Computed values

## Fe3Ge (Pm-3m), -0.8% biaxial strain in the (001) plane
PBEsol results
density of states within about 0.2 eV of the Fermi energy: 0.769 states/eV per atom
average Fermi velocity: 2.374 10⁵ m/s
spin polarisation in the vicinity of the Fermi level: -63.53 %
largest single-site spin moment (m_max): 2.161 Bohr magnetons
strain energy Es: 0.814 meV/atom
direction-averaged in-plane stress σip (positive for tension): -1.511 GPa
experimental value: unstrained Fe3Ge (Pm-3m): ordered moment = 2.2 μB (for Fe, by magnetisation measurements)

## RuCo2Ga (Fm-3m, no. 225), cell parameters taken from FeCo2Ga
TPSS results
density of states within about 0.2 eV of the Fermi energy: 0.655 states/eV per atom
average Fermi velocity: 3.544 10⁵ m/s
spin polarisation in the vicinity of the Fermi level: -19.24 %
largest single-site spin moment (m_max): 1.434 Bohr magnetons

## La2InN (P6_3/mmc, no. 194)
PBEsol results
density of states within about 0.2 eV of the Fermi energy: 1.039 states/eV per atom
modulus of rigidity (Hill average): 17.19 GPa
Hill-averaged Young's modulus: 47.08 GPa
single-crystal elastic constant C11: 79.74 GPa
single-crystal elastic constant C12: 49.18 GPa
single-crystal elastic constant C13: 44.02 GPa

## Ni5Sn (C2/m, no. 12)
r2SCAN results
density of states within about 0.2 eV of the Fermi energy: 1.200 states/eV per atom